| crystal | symmetry | case | method | remark | result | measured |
|---|---|---|---|---|---|---|
| Mg₂Sn₃ZnO₆ | Pm | neutral V_Mg (site 1 of 2), 24-atom cell | DD-r²SCANH | doubtful: the moment doesn't fit the electron count, so bands are partly filled on this k-mesh | calculated largest energy gap near the Fermi level 0.791 eV; calculated HOMO-LUMO energy gap ΔEHL 0.000 eV; total spin magnetic moment of the cell 1.002 μB; largest local magnetic moment (spin contribution) 0.206 μB | - |
| fergusonite YTaO₄ | C2/c | Mo_Ta, 25% Mo | DFT-r2SCAN | - | calculated largest energy gap near the Fermi level 2.389 eV; calculated HOMO-LUMO energy gap ΔEHL 0.691 eV | undoped YTaO4 (C2/c): band gap 5.0 eV (transmittance) |
| ScInGa₂N₄ | R3̄m | neutral Ga_In, 32-atom cell | HSE12s | - | calculated largest energy gap near the Fermi level 2.800 eV; calculated HOMO-LUMO energy gap ΔEHL 2.800 eV | - |
| In₂SeS | P3m1 | Te_Se (site 2 of 3), 1 in 9 | DFT (LDA) | - | calculated largest energy gap near the Fermi level 0.284 eV; calculated HOMO-LUMO energy gap ΔEHL 0.284 eV | - |
| TaNb₃O₁₀ | P1 | S_O (site 2 of 10), 1 in 20 | DFT-HSE06 | - | calculated largest energy gap near the Fermi level 2.384 eV; calculated HOMO-LUMO energy gap ΔEHL 2.384 eV | - |
| PtS₂ | Fd3̄m | - | DFT-HSE06 | - | calculated largest energy gap near the Fermi level 2.149 eV; calculated HOMO-LUMO energy gap ΔEHL 2.149 eV | PtS2 (P-3m1): band gap 0.95 eV (layer-type structure) |
| YSc₄In₂N₇ | C2/m | - | DFT-HSE06 | - | calculated largest energy gap near the Fermi level 1.937 eV; calculated HOMO-LUMO energy gap ΔEHL 1.937 eV | - |
| K₂HfH₆ | P6̄2m | Cs_K, 1 in 12 | DFT-HSE06 | - | calculated largest energy gap near the Fermi level 4.759 eV; calculated HOMO-LUMO energy gap ΔEHL 4.759 eV | - |
| ZnSnSb2 | I-42d | - | HSE12 | - | calculated largest energy gap near the Fermi level 0.903 eV; calculated HOMO-LUMO energy gap ΔEHL 0.903 eV | band gap 0.4 eV (chalcopyrite) |
| Te₄O₉ | R3̄ | Se_Te (6-fold site), 1 in 8 | r²SCAN+D3(BJ) | - | calculated largest energy gap near the Fermi level 2.347 eV; calculated HOMO-LUMO energy gap ΔEHL 2.347 eV | - |
| KNa2VO4 | I-42m | Hg substituting for Na, 1 in 8 | SOGGA | doubtful | calculated largest energy gap near the Fermi level 1.596 eV | - |
| demicheleite-(Cl) (BiSCl) | Pnma | Mg substituting for Bi, 1 in 8 | HSE06+D3(BJ) | - | calculated largest energy gap near the Fermi level 2.235 eV; calculated HOMO-LUMO energy gap ΔEHL 0.000 eV | undoped BiSCl (Pnma): band gap 1.9 eV (powder) |